Computed values

crystal; space group; case; theory; remark; result; experiment
MgZn7O8; Cm; -; mBJ; -; directional harmonic mean hole mass ⟨1/mh*⟩⁻¹ 1.169 m0; -
Al6OsReU4; P-3m1, no. 164; -; DFT-r2SCAN; -; total magnetic moment per atom 0.9 μB per atom; -
CdPd2Sc; Fm-3m, no. 225; -; DFT-r2SCAN; -; "cell length a 6.521 angstrom; theoretical density 8.866 g cm⁻³; average nearest-neighbor distance ⟨dNN⟩ 2.824 angstrom"; -
TiZrPb2O6; P4mm, no. 99; -; DFT-PBEsol; -; enthalpy of formation -2.5 eV atom⁻¹; -
Sr2TeSeV4O16; C2/m, no. 12; +1.5% uniaxial strain parallel to [100]; MACE-MPA-0+D3(BJ) (machine-learned potential); -; atomic volume 16 Å³ per atom; -
AlRu2Nb; P4/mmm, no. 123; -; DFT-r2SCAN; -; atomic volume 15 Å³ per atom; AlRu2Nb (Fm-3m): volume = 14.43 Å³/atom (diffraction)
Mo2PtSe2Te4; P-6m2, no. 187; +2% biaxial strain parallel to (0001), zero out-of-plane strain; DFT (LDA); -; DOS near EF (about ±0.2 eV) 0.372 states/eV per atom; -
NiNb2S4Se2; C2/m; +2.4% shear strain between [001] and [010]; r2SCAN+D3(BJ); -; "DOS near EF (about ±0.2 eV) 0.175 states/eV per atom; E_strain 0.812 meV/atom; τ 0.548 GPa"; -
In2Ni5Co; I4/mmm, no. 139; -; DFT-HSE06; doubtful: it relaxed to a cell whose proportions differ from the given one's by over 8%; total magnetic moment per atom 0.5 μB per atom; -
Cd3MgS2Se2; R3m, no. 160; -; DFT-PBEsol; -; calculated bandgap 0.8 eV; -
NiPt; P2/m; +1% uniaxial strain along [001]; HISS; -; total magnetic moment per atom 0.7 μB per atom; unstrained Ni0.5Pt0.5 (alloy, Fm-3m): saturation moment per atom = 0.22 μB (average moment per atom)
GaIn5P6; C2/m, no. 12; -; PET-MAD-S 1.6 (machine-learned potential); -; enthalpy of formation -0.1 eV atom⁻¹; -
GaAu2AsSe4; I-4, no. 82; -; DFT-HSE06; -; "theoretical density 6.824 g cm⁻³; average nearest-neighbor distance ⟨dNN⟩ 2.504 angstrom; cell length a 5.968 angstrom; unit cell dimension c 11.68 angstrom; mean distance d_avg of the 4 nearest atoms from the Au site 2.613 angstrom"; -
cubic Mn2O3; -; -; DFT-r2SCAN; -; maximum site-projected spin moment 3.568 μ_B; Mn2O3 (Pbca): ordered moment = 3.5 μB (for Mn, 2 K, neutron powder diffraction)
Hg3CdSe4; R3m, no. 160; -; PET-MAD-S 1.6+D3(BJ) (machine-learned potential); -; "G_VRH 12.24 GPa; modulus of elasticity (Hill average) 33.89 GPa; C11 70.77 GPa; C12 40.94 GPa; C13 35.84 GPa; C33 74.30 GPa"; -
Ta4AlGa; Cmmm; -; DFT-PBEsol; doubtful: two programs disagree under PBEsol; k (589 nm) 3.138; -
Mg6Zr3Sc5; Amm2; Amm2 order with 25% unlike pairs; DFT-r2SCAN; -; "DOS near EF (about ±0.4 eV) 0.804 states/eV per atom; energy measured from that of the Amm2 ordering with an unlike-pair fraction of 62% 3.947 meV/atom"; -
Zn3Au5PdMg3; Imm2, no. 44; +0.5% uniaxial strain parallel to [100]; HSEsol; -; calculated bandgap 0.0 eV; -
Ni2RhMo7; P3m1, no. 156; -; PBEsol+SOC; -; DOS near EF (about ±0.2 eV) 1.014 states/eV per atom; -
Al7Cu6Pt; P2/m, no. 10; -; BEEF-vdW; -; DOS near EF (about ±0.4 eV) 0.266 states/eV per atom; -
Ag2Ni4Mg5Li7; Cm, no. 8; -; DFT-r2SCAN; -; DOS near EF (about ±0.4 eV) 0.394 states/eV per atom; -
CdZn5S2Se4; P1, no. 1; -; revM11; -; calculated direct band gap 7.077 eV; -
CuAg6; R-3, no. 148; -; GFN1-xTB (tight binding); -; "G_VRH 18.21 GPa; modulus of elasticity (Hill average) 51.73 GPa; C11 137.8 GPa; C12 96.47 GPa; C13 91.17 GPa; C33 144.2 GPa"; -
In2Rh4HfSi; P4/mmm, no. 123; -1% equibiaxial strain in (001); DFT-r2SCAN; -; εzz (z normal to the (001) plane) 1.293 %; -